Simulation summary

When AlN (space group P63/mmc, no. 194) (external pressure of 3 GPa) is calculated with B3LYP, the calculated minimum direct energy gap is 4.354 eV. In the lab, AlN (F-43m) shows a smallest direct gap of 5.93 eV (film, spectroscopic ellipsometry).
We ran PW91 on CaF2-type CoSi2 and found that its electronic DOS in a window of about ±0.2 eV centered on the Fermi energy is 0.358 states/eV per atom, its Fermi-surface average of vF is 7.266 10⁵ m/s, its GH is 65.24 GPa, its E_VRH is 173.4 GPa, its elastic stiffness coefficient c11 is 230.3 GPa and its elastic stiffness coefficient c12 is 138.6 GPa. In the lab, it shows a Young's modulus of 160 GPa, a C11 of 225 GPa (single crystal, 298 K, ultrasonic) and a C12 of 138 GPa (single crystal, 298 K, ultrasonic).
We ran LDA on ordered Sn0.5Ge0.5 (space group P63mc, no. 186) and found that its V/N is 27 Å^3/atom.
We ran PET-OMAD-S (machine-learned potential) on HfZrN2 (space group P-6m2) and found that its heat of formation is -1.9 eV/atom.
When GaPtCu6 (space group P4/mmm, no. 123) (-3% equibiaxial strain in (110)) is calculated with MACE-MPA-0 (machine-learned potential), the strain-induced change in total energy is 15.52 meV per atom and the ⟨σ∥⟩ (tension positive) is -6.487 GPa.
When ordered W0.5Mo0.5S2 (space group P-6m2, no. 187) is calculated with PBE+D3(BJ) (remark: without LO-TO splitting), the highest optical phonon frequency at Γ is 467 cm⁻¹.
We ran PBEsol on Ba2PrSbO6 (space group Fm-3m) (+0.8% biaxial strain in the (110) plane) and found that its density ρ is 6.669 g/cm³, its mean NN distance is 2.240 angstrom, its shortest bond length from Sb to its first coordination sphere is 2.015 angstrom, its distance from antimony to the furthest atom in its first coordination sphere is 2.026 angstrom and its (110) out-of-plane strain is -0.694 %. In experiments on unstrained Ba2PrSbO6 (Fm-3m), the density is 6.676 g/cm³.
We ran PBE on grattarolaite (Fe3PO7) (-1.2% equibiaxial strain in (0001)) (remark: not the ground state) and found that its maximum spin magnetic moment on a single atom is 3.996 μ_B, its strain-induced change in total energy is 1.878 meV per atom and its ⟨σ∥⟩ (tension positive) is -1.736 GPa. Experimentally, unstrained Fe3PO7 (rhombohedral, non-centrosymmetric, R3m) has an ordered moment of 4.3 μB (powder, for Fe).